Simulation summary

Formula  Space group  Case  Method  Remark  Result  observed
orthorhombic strontium pyrotantalate  Cmcm  -  HSE06  -  calculated least direct gap 4.50 eV; density 6.99 g/cm³; energy above competing phases -21 meV/atom  band gap 4.6 eV
orthorhombic ZrTa2C3  Immm  (103) facet  r²SCAN  on (103), next to C and Ta  barrier to splitting gaseous H2 in r2SCAN 0.483 eV; barrier to splitting adsorbed H2 in r2SCAN 0.65 eV; transition-state energy for splitting H2 in r2SCAN 0.48 eV; energy of H2's fragments side by side in r2SCAN 0.17 eV  -
orthorhombic Ba3Al2N4  Pnna  temperature: 300  Boltzmann equation in the hybrid HSE06  -  mean lattice thermal conductivity at 300 K by the Boltzmann equation in HSE06 2.91 W/(m K); lattice thermal conductivity in its worst direction at 300 K by the Boltzmann equation in HSE06 1.59 W/(m K); ratio of the best direction's lattice thermal conductivity to the worst's at 300 K by the Boltzmann equation in HSE06 3.44; mean width of the phonons, as a share of their frequency, at 300 K by the Boltzmann equation in HSE06 2.06 %; share of the lattice thermal conductivity that is tunnelling between modes at 300 K by the Boltzmann equation in HSE06 16.32 %  -
cubic PdP4F12  I-43m  -  r2SCAN+rVV10  -  bulk modulus 13 GPa  -